Simulation summary

## AlAsInSb [R3m, No. 160], -1.5% uniaxial strain along [0001]
PET-OMAD-S (machine-learned potential) results
lowest Γ-point phonon frequency excluding acoustic modes (imaginary reported as negative): 41.67 cm-1

## ordered Ge$_{0.25}$Si$_{0.75}$O$_{2}$ [P2/m, No. 10], -1.2% uniaxial strain along [100]
PBE0 results
calculated direct band gap: 6.232 eV

## Ca5CdO6 [Cm]
DFT (PBEsol) results
calculated direct band gap: 2.428 eV

## zinc-blende gallium arsenide [F$\bar{4}$3m, No. 216]
GFN1-xTB (tight binding) results
remark: without LO-TO splitting
highest phonon wavenumber at q = 0 (without LO–TO splitting): 213 cm-1
experimental value: highest zone-centre phonon = 268.2 cm⁻¹ (far-infrared ellipsometry)

## monoclinic Cr$_{3}$Se$_{4}$ [C2/m, No. 12], +2% uniaxial strain along [010], other dimensions held
DFT-LDA results
magnetization M: 1.37 μ_B/atom

## ZnGePAs [R3m], +2% biaxial strain in the (0001) plane
rSCAN results
calculated band gap: 0.00 eV

## 24R-silicon carbide [R3m, No. 160], +2.4% shear strain between [0001] and [1-100]
SevenNet-0+D3(BJ) (machine-learned potential) results
E$_{strain}$: 1.970 meV atom⁻¹
shear stress σ$_{s}$: 2.561 GPa

## ordered Zr$_{0.5}$Ti$_{0.5}$N [R$\bar{3}$m, No. 166], -1% biaxial strain in the (0001) plane
PET-OMat-S (machine-learned potential) results
E$_{strain}$: 2.749 meV atom⁻¹
direction-averaged in-plane stress σ$_{ip}$ (positive for tension): -4.064 GPa

## AsIn$_{4}$P$_{2}$Sb [Pmm2, No. 25], +2.25% uniaxial strain along [010]
DFT (PBE) results
cell length a: 4.474 Å
cell length b: 4.371 Å
lattice constant c: 12.22 Å
density: 4.988 g/cm³
mean nearest-neighbor separation: 2.660 Å
shortest Sb nearest-neighbour distance: 2.817 Å

## Rb3Bi [Fm-3m], at 2 GPa
r2SCAN meta-GGA results
directionally averaged hole effective mass (harmonic mean): 0.825 m_e

## lanthanum yttrium oxide [P3m1, No. 156]
r2SCAN meta-GGA results
calculated band gap: 4.56 eV

## CaIrMnP$_{2}$ [I$\bar{4}$m2, No. 119], on the lattice of CaMnCoP2
AM05 results
mean density of states in a window of roughly ±0.2 eV centred on E$_{F}$: 0.570 states/eV per atom